{"compound": "In3Ga2P4As", "space_group": "Cm", "system": "Te substituting for P (site 2 of 4), 1 in 12", "method": "PBE", "remark": "doubtful", "ΔE_sub [eV]": 0.30}
{"compound": "rock-salt KCl(001) slab", "space_group": "No. 225", "system": "slab thickness = 15.6 Å", "method": "PBEsol", "ionization energy [eV]": 6.25, "measured": "KCl (Fm-3m): ionisation energy = 8.6 eV (slow-electron absorption)"}
{"compound": "CrTiC2", "space_group": "No. 166", "method": "revPBE", "remark": "doubtful: the average over energy may be far from the value at the Fermi level itself, and can even change the other way", "electronic DOS in a window of about ±0.4 eV centered on the Fermi energy [states/eV per atom]": 0.556}
{"compound": "ordered Ge0.5Si0.5O2", "space_group": "No. 82", "system": "neutral Ge-on-Si antisite, relative to the pure elements, supercell of 30 atoms", "method": "PBE", "ΔE_f [eV]": 3.52}
{"compound": "Ti3SrBa2O9", "space_group": "No. 6", "method": "r2SCAN", "cell length a [Å]": 4.002, "b lattice parameter [Å]": 3.945, "cell length c [Å]": 12.02}
{"compound": "ordered Al0.5Ga0.5N", "system": "two-dimensional (2D) nanosheet", "method": "r2SCAN", "frequency of the highest optical mode at Γ in the computed cell [cm^-1]": 894.3}
{"compound": "corundum-type In2O3", "space_group": "R-3c", "system": "(0001) surface, 4.9 Å film", "method": "SevenNet-0+D3(BJ) (machine-learned potential)", "surface energy per unit area [J/m2]": 1.31}
{"compound": "PbGeSi6C6Sn2", "space_group": "No. 6", "method": "r2SCAN", "remark": "doubtful: the cell and its end members may not have kept one structure", "alloy formation enthalpy from the Pm parent compounds GeSi3C3Sn and PbSi3C3Sn [meV per atom]": 11.61}
{"compound": "GaAlPSb", "space_group": "R3m", "system": "(11-20) surface, 8.2 Å film", "method": "PBE", "calculated band gap E_g [eV]": 0.92}
{"compound": "rock-salt NbC(001) slab", "system": "slab thickness = 13.4 Å", "method": "r2SCAN", "surface energy per unit area [J/m2]": 1.47, "measured": "NbC (Fm-3m): mean surface energy = 2.35 J/m²"}
{"compound": "AlSc2N3(110) slab", "space_group": "No. 139", "system": "slab thickness = 4.4 Å", "method": "rev-vdW-DF2", "conduction band minimum below the vacuum level [eV]": 2.69}
{"compound": "Cu3Sn", "space_group": "P63/mmc", "system": "(0001) surface, 4.2 Å film", "method": "PBEsol", "calculated band gap E_g [eV]": 0.00, "measured": "bulk Cu3Sn (Cmcm): band gap = 0 eV (metallic, no gap)"}
{"compound": "ZrSiO4(110) slab", "space_group": "No. 141", "system": "slab thickness = 7.0 Å", "method": "PBE0@PBE", "conduction band minimum below the vacuum level [eV]": 2.46}
{"compound": "KNbO3", "space_group": "Pm", "system": "neutral O vacancy (6-fold site), 30-atom cell, from the pure elements", "method": "RPBE", "remark": "doubtful: it includes the strain energy of another functional's geometry", "ΔE_f [eV]": 3.90}
{"compound": "W2VN3", "space_group": "No. 155", "system": "neutral W-on-vanadium antisite, periodic cell with 24 atoms", "method": "LDA", "electronic DOS in a window of about ±0.4 eV centered on the Fermi energy [states/eV per atom]": 0.496}
{"compound": "β-MgCl2", "space_group": "P-3m1", "system": "sheet, 3 layers", "method": "rVV10", "average nearest-neighbor distance [Å]": 2.522, "distance between the outermost atomic planes [Å]": 14.37, "average interlayer spacing [Å]": 5.803}